| Formula | Space group | Functional | Atomic volume [Å³ per atom] | experiment |
|---|---|---|---|---|
| Al₄SnS₇ | Pc, No. 7 | r2SCAN | 23.3 | - |
| Gd₂Ti₄O₁₁ | C2/c, No. 15 | r2SCAN | 11.9 | - |
| Na₂O₂ | P6̄2m, No. 189 | r2SCAN | 12.1 | volume 12.48 Å³/atom (diffraction) |
| Cu₂OF₂ | Ibam, No. 72 | r2SCAN | 11.0 | - |